{"formula": "ordered Ge0.375Si0.625", "sg": "Cmm2", "case": "under an applied pressure of 2 GPa", "xc": "DFT-HSE06", "theoretical min. direct gap [eV]": 0.943}
{"formula": "HfSn3O8", "sg": "Fmm2", "case": "under an applied pressure of 3 GPa", "xc": "HSE06@PBE", "theoretical min. direct gap [eV]": 4.596}
{"formula": "GeSi5", "sg": "P3m1", "case": "+2.25% biaxial strain in the (0001) plane", "xc": "HSE06@PBE", "theoretical min. direct gap [eV]": 1.545}
{"formula": "ordered Sc0.5Al0.5N", "sg": "P4/mmm", "xc": "GW (G₀W₀@PBE)", "theoretical min. direct gap [eV]": 1.743}
{"formula": "GeSi11", "sg": "P3m1", "xc": "LAK", "theoretical min. direct gap [eV]": 1.642}
{"formula": "cubic vacancy-ordered double perovskite rubidium hexaiodostannate(IV)", "xc": "r2SCAN+rVV10", "theoretical min. direct gap [eV]": 0.309}
{"formula": "ordered AlTe0.25Se0.25S0.5", "sg": "P3m1", "xc": "HSE06@PBE", "theoretical min. direct gap [eV]": 1.962}
{"formula": "Sb2Te3 (antimony tritelluride)", "case": "2D sheet, +6% equibiaxial in-plane strain", "xc": "DFT-PBEsol", "theoretical min. direct gap [eV]": 0.762}
{"formula": "h-boron nitride", "xc": "HSE06@PBE", "theoretical min. direct gap [eV]": 4.855, "experiment": "BN (hexagonal (h-BN), P63/mmc): smallest direct gap 6.4 eV (film, 300 K, photocurrent spectroscopy)"}
{"formula": "stannite-type AZTS", "case": "under biaxial strain of -0.75% in the (110) plane", "xc": "DFT-PBE", "theoretical min. direct gap [eV]": 0.218}
{"formula": "hexagonal moly disilicide", "xc": "PBE+D2", "remark": "doubtful: the gap is so narrow that the bands may be crossed or inverted", "theoretical min. direct gap [eV]": 0.544}
{"formula": "GeSb2Te4 (GST-124)", "sg": "R3m", "case": "under biaxial strain of -1.5% in the (0001) plane", "xc": "rev-vdW-DF2", "theoretical min. direct gap [eV]": 0.250}
{"formula": "CSi3", "sg": "P3", "xc": "HSE06@PBE", "theoretical min. direct gap [eV]": 1.457}
{"formula": "BaHfO2S", "sg": "P4/mmm", "xc": "GW (G₀W₀@PBEsol)", "theoretical min. direct gap [eV]": 3.552}
{"formula": "SiBr4 (tetrabromosilane)", "sg": "P-43m", "xc": "rev-vdW-DF2", "theoretical min. direct gap [eV]": 3.245}
{"formula": "YGaAlN3", "sg": "Cm", "case": "+1.5% uniaxial strain along [001]", "xc": "HSE06@PBE", "theoretical min. direct gap [eV]": 4.030}
{"formula": "SnGe3S4", "sg": "Pm", "xc": "PBE0@PBE", "theoretical min. direct gap [eV]": 2.322, "experiment": "Ge0.75Sn0.25S (Pnma): smallest direct gap 1.43 eV (nanostructure, diffuse reflectance)"}
{"formula": "ordered CdSe0.5Te0.5", "sg": "R3m", "xc": "DFT (LDA)", "remark": "doubtful: the gap is so narrow that the bands may be crossed or inverted", "theoretical min. direct gap [eV]": 0.089}
{"formula": "ordered Mg0.5Zn0.5O", "sg": "P4/mmm", "case": "uniaxial strain ∥ [110]: -2.4%, transverse dimensions constant", "xc": "vdW-DF-cx", "theoretical min. direct gap [eV]": 2.926, "experiment": "Mg0.5Zn0.5O (alloy, P63mc): band gap 4.5 eV (film)"}
{"formula": "hexagonal trisodium antimonide", "sg": "P63/mmc", "xc": "HSEsol", "theoretical min. direct gap [eV]": 1.039, "experiment": "band gap 1.1 eV (hexagonal, n-type photocathode)"}
{"formula": "ZrSSe", "case": "2D sheet", "xc": "DFT-HSE06", "theoretical min. direct gap [eV]": 2.081}
{"formula": "Hf2ZrSnO8", "sg": "Pmm2", "xc": "DFT-r2SCAN", "theoretical min. direct gap [eV]": 3.240}
{"formula": "La2Zr2O7", "sg": "Fd-3m", "case": "-3% uniaxial strain along [110], other dimensions held", "xc": "HSE06@PBE", "theoretical min. direct gap [eV]": 5.593}
{"formula": "ordered Sc0.5In0.5N", "sg": "P4/mmm", "xc": "GW (G₀W₀@LDA)", "theoretical min. direct gap [eV]": 1.357}
{"formula": "Li4TiO4 (lithium orthotitanate)", "sg": "Cmcm", "case": "under uniaxial strain of +1% in the [001] direction", "xc": "HSE03", "remark": "doubtful: the step to a band edge, which was taken from another method's bands, may not hold here", "theoretical min. direct gap [eV]": 6.087}
{"formula": "ordered ZnS0.625Se0.375", "sg": "P3m1", "xc": "DFT-PBEsol", "theoretical min. direct gap [eV]": 1.407}
{"formula": "ordered PbS0.5Te0.5", "sg": "C2/m", "xc": "HSEsol", "theoretical min. direct gap [eV]": 0.911}
{"formula": "ordered Ba0.5Sr0.5ZrO3", "sg": "P4/mmm", "xc": "DFT-r2SCAN", "theoretical min. direct gap [eV]": 4.075}
{"formula": "ordered Hf0.5Zr0.5SSe", "sg": "Cm", "case": "under uniaxial strain of +0.75% in the [001] direction", "xc": "DFT-HSE06", "theoretical min. direct gap [eV]": 1.177}
{"formula": "MgCoGeO4", "sg": "Imma", "case": "under biaxial strain of +1% in the (010) plane", "xc": "DFT-HSE06", "theoretical min. direct gap [eV]": 3.560, "maximum local spin moment [μ_B]": 2.507}
{"formula": "ordered Mg0.5Zn0.5Te", "sg": "P3m1", "xc": "DFT-PBEsol", "theoretical min. direct gap [eV]": 1.720}
{"formula": "GeSi2O6", "sg": "C2", "xc": "HSE06@PBE", "theoretical min. direct gap [eV]": 6.867}